Simulation summary

Formula	Space group	System	experimental value	Method	Remark	Result
φ-AgIn2	I4/mcm	(101) surface, 6.6 Å film	bulk AgIn2 (C16, I4/mcm): band gap = 0 eV (a metal, no gap)	PBE	-	calculated bandgap 0.00 eV
Rh3Si2(0001) slab	P-3m1, trigonal	20.2 Å thick film	-	optB88-vdW	doubtful: it includes the strain energy of another functional's geometry	γ_surf 1.89 J/m2
WSiC2	P63mc	neutral Si interstitial, 32-atom cell	-	PBE	-	density of states within about 0.4 eV of the Fermi energy 0.353 states/eV per atom
ordered In0.5Al0.5P0.25As0.75(010) slab	Cm, monoclinic	10.2 Å thick film	-	PBEsol+D3	-	electron affinity (EA) 4.25 eV
hafnium germanate (HfGeO4)	I41/a, tetragonal	(001) face, 5.2 Å thick film	-	HSE06@PBE	-	calculated bandgap 5.30 eV
metallic silver (Ag)	-	-	volume = 17.06 Å³/atom (diffraction)	r2SCAN+D3(BJ)-ATM	-	volume 17.1 Å^3/atom
gold (Au)	-	-	bulk modulus = 171 GPa (isothermal)	PW91	-	bulk modulus 144 GPa
CuAu3(110) slab	P4/mmm, tetragonal	4.1 Å thick film	-	PBEsol	-	mean NN distance 2.663 Å; slab thickness d between the centres of the outermost atoms 2.030 Å; minimum distance between any two atoms 2.603 Å
Ru2PAs	Pmc21	(010) surface, 13.0 Å film	-	PBE	-	γ_surf 1.86 J/m2
ordered TiS0.5TeSe0.5	-	sheet	-	LDA	-	mean NN distance 2.527 Å; vertical height h between the lowest and highest atoms 3.690 Å; cell parameter a 6.853 Å; average distance between Se and its 3 nearest neighbours 2.511 Å; average distance between Te and its 3 nearest neighbours 2.726 Å
GeSb2SeTe3	R3m, rhombohedral	sheet, 2 layers thick	-	rVV10	-	cleavage energy 0.59 J/m2
ordered AlSb0.75P0.25	P-43m, cubic	-	-	PET-OMAD-S (machine-learned potential)	-	highest phonon frequency at q = 0 for the cell used in the calculation 361.5 cm^-1; E_mix (ref. AlSb and AlP, both F-43m) 39.78 meV/atom
GeSiCSn	P3m1	neutral Sn-on-Si antisite, 36-atom cell	-	PBEsol	-	maximum host-atom displacement Δr_max 0.203 Å
Li4Mg	C2/m	(100) surface, 13.7 Å film	-	WC	doubtful: it includes the strain energy of another functional's geometry	γ_surf 0.57 J/m2
GaAl4AsP4	I-4	-	-	PBE	-	calculated bandgap 1.56 eV
Al3Ga3Pt3PdLa2	P3m1, trigonal	-	-	PBE	doubtful: it includes the strain energy of another functional's geometry	formation energy per atom -0.86 eV atom⁻¹